DFT results

| compound | symmetry | case | functional | remark | result | experimental value |
|---|---|---|---|---|---|---|
| monoclinic Ge₆S₃SeTe₂ | C2/m, no. 12 | - | DFT (r2SCAN) | doubtful: the gap is so narrow that the bands may be inverted | effective mass of electrons 0.07 m_e | - |
| w-boron nitride | P6₃mc, no. 186 | +2% (101̄0) biaxial strain, out-of-plane dimension fixed | DFT-PBE | without LO-TO splitting | highest optical phonon frequency at Γ 1082 cm^-1 | unstrained BN (hexagonal, P63/mmc): highest zone-centre phonon 1370 cm⁻¹ (Lorentz oscillator parameters from literature infrared data) |